Computed values

compound & space group & case & functional & mean atomic volume [Å^3/atom] & measured \\
\hline
Mo$_{x}$W$_{1-x}$S$_{2}$ (x = 0.487) & R3m, No. 160 & disordered solid solution & r2SCAN+rVV10 & 18 & - \\
(Pt$_{x}$Pd$_{1-x}$)$_{2}$Al$_{3}$ (x = 0.25) & P$\bar{3}$m1, No. 164 & disordered solid solution & DFT (r2SCAN) & 16 & - \\
CsSbPo$_{2}$ & P2$_{1}$/c, No. 14 & - & r2SCAN+rVV10 & 43 & - \\
B1 PbS & - & - & r2SCAN+rVV10 & 26 & volume 26.06 Å³/atom (250 K, diffraction) \\
La3NiInS7 & P63 & - & DFT (r2SCAN) & 24 & volume 23.34 Å³/atom (173 K, diffraction) \\
Fe$_{2}$TmO$_{4}$ & R$\bar{3}$m, #166 & - & DFT (r2SCAN) & 12 & - \\
Sr1.5Ca1.5SiO & Pnma & random alloy & r2SCAN+rVV10 & 23 & - \\
LaHP2O7·3H2O & Aea2 & - & r2SCAN+rVV10 & 10 & - \\